DFT results

* GeAs2(010) surface (Pmc21, #26): DFT-r2SCAN ionisation energy 5.42 eV
* GaMo4Se4S4 (F-43m): r2SCAN, with HSE06's ε∞ static k value 10.5
* beryllium cobalt sulfide (Be3CoS4) (Pmn21, #31): DFT-r2SCAN ρ_calc 2.88 g/cm3, decomposition energy (negative if stable) 41 meV per atom, cohesive energy (E_coh) 4.50 eV/atom
* lead lanthanum titanium oxide (Pb4La4Ti7O24) (P-43m, #215): r2SCANh magnetization M 0.00 μB/atom
* Pr-Co-Al compound Pr2Co3Al9 (Cmcm, #63): DFT-r2SCAN current spin polarization (I_maj − I_min)/(I_maj + I_min) 0.00 %, ω_p,min over all directions 1.74 eV, free-carrier plasma frequency along the direction where it is highest 2.99 eV, ρλ 24.8 10⁻¹⁶ Ω m², (ρλ)_min (best transport axis) 17.7 10⁻¹⁶ Ω m², (ρλ)_max (worst axis) 49.7 10⁻¹⁶ Ω m²
* beta-TeO3: DFT-HSE06 calculated band gap 3.01 eV; vs lab value: band gap = 3.25 eV (VF3-type rhombohedral (phase I, beta-TeO3), powder)
* magnesium molybdenum nitride (MgMo2N3) (P63/mmc, #194): DFT-PBEsol shear elastic modulus 187 GPa, Young's modulus E 461 GPa
* scandium aluminum nitride (ScAl9N10) (P3m1, #156): DFT-r2SCAN static k value 9.6
* yttrium scandium zirconium nitride (YSc2Zr2N5) (C2/m, #12), (40-3) facet: DFT-r2SCAN surface formation energy 1.39 J/m^2
* ZnP2N4 (I-4, #82): DFT-HSE06 calculated minimum direct band gap 5.81 eV
* TiO2-II (Pbcn), (111) surface: DFT-r2SCAN surface formation energy 1.05 J/m^2; vs lab value: TiO2 (rutile, P42/mnm): mean surface energy = 2.2 J/m² (surface enthalpy)
* Zn2GeP2Te (I-4m2, #119): r2SCAN+rVV10 magnetization M 0.00 μB/atom
* strontium gallium oxide (Sr2Ga2O5) (Pbca, #61): DFT-HSE06 cell volume per atom 14.4 Å3/atom
* barium rhenium oxide (BaRe2O8) (P31m, #157): DFT-r2SCAN high-frequency dielectric constant ε_∞ 3.06, lowest zone-center optical phonon frequency 31 cm⁻¹, highest zone-centre vibrational frequency including the LO shift 1024 cm⁻¹
* lead lanthanum oxide (PbLa2O5) (Pnma, #62), (210) facet: DFT-r2SCAN ionisation energy 5.96 eV
* LaGaO3 (Pm-3m): DFT-r2SCAN bulk modulus B_0 200 GPa; vs lab value: LaGaO3 (Pnma): bulk modulus = 165 GPa (second-order Birch-Murnaghan fit to published V-P data)
* BeP2 (I41/amd): DFT-HSE06 calculated band gap 0.41 eV
* HoRuB2 (Pnma): isotropic Eliashberg theory in r2SCAN r2SCAN-based critical temperature within the isotropic Migdal–Eliashberg formalism 21.7 K
* lithium zirconium telluride (LiZrTe2) (P-3m1, #164): r2SCAN+D4, for the best-conducting or the mean polarisation (remark: above a zero of ε1 at 1.08 eV that is too damped to count) lowest plasmon excitation energy (polarization-averaged or polarized along the best-conducting direction) 16.89 eV
* cadmium aluminum oxide (CdAl2O4) (R-3, #148): r2SCAN, Reuss's bound at 300 K r2SCAN-calculated K_Reuss at 300 K 123.6 GPa
* YTaPt2Sn2 (I-42d): DFT-r2SCAN cell volume per atom 21.8 Å3/atom
* potassium dysprosium bismuth sulfide (K4Dy3BiS8) (R-3m, #166): DFT-HSE06 (remark: 4f levels left out) calculated band gap 3.23 eV
* Cu3In (P63/mmc): DFT-r2SCAN enthalpy of formation -0.01 eV/atom
* Ti5Ge2N8 (R-3m, #166): DFT-r2SCAN ρ_calc 5.24 g/cm3, decomposition energy (negative if stable) 95 meV per atom, cohesive energy (E_coh) 5.91 eV/atom, N(E_F) 0.28 per eV per atom